Computed values

4H-Ag (P63/mmc, No. 194) / PBEsol / electrical resistivity at 300 K 1.8 uOhm cm; vs lab value: Ag (Fm-3m): resistivity 1.63 μΩ cm (bulk)
2H-CuInO2 (P63/mmc, No. 194) / LDA / volume 13.2 Å³/atom; vs lab value: CuInO2 (R-3m): volume 13.60 Å³/atom (diffraction)